Computed values

* thortveitite (Sc2Si2O7) (C2/m): HSEsol computed bandgap energy 6.26 eV
* TaMoSe4 (P-6m2), +1.6% uniaxial strain along [11-20], other dimensions held: GGA-PBEsol computed bandgap energy 0.00 eV
* CdI2, free-standing 2D crystal: WC computed bandgap energy 2.44 eV
* NbWS4 (Cm): GFN1-xTB (tight binding) computed bandgap energy 0.00 eV
* orthorhombic Ge4SSe3 (Imma): LDA computed bandgap energy 0.00 eV; vs experiment: GeS0.25Se0.75 (alloy, Pnma): band gap = 1.27 eV (nanostructure, diffuse reflectance)
* rhombohedral RuNi2AgAl4 (R-3m), (0001) biaxial strain, ε = +1.2%: GGA-PBE computed bandgap energy 0.00 eV
* MnFeNi6 (P4/mmm), -0.8% uniaxial strain along [001]: GGA-PBE computed bandgap energy 0.00 eV
* hexagonal GaN (P6_3/mmc): GGA-PBE computed bandgap energy 1.11 eV; vs experiment: GaN (P63mc): band gap = 3.39 eV (bulk)
* ScGaAl4N6 (Cm): HSE computed bandgap energy 4.79 eV
* monoclinic Ge3Si5 (Cm), +3% uniaxial strain parallel to [100]: GW (G0W0@PBE) computed bandgap energy 0.77 eV
* tetragonal NaFeAs (P4/nmm): revPBE (remark: doubtful) computed bandgap energy 0.00 eV
* Ca2Ir2O5 (Pbam): GGA-PBEsol computed bandgap energy 0.00 eV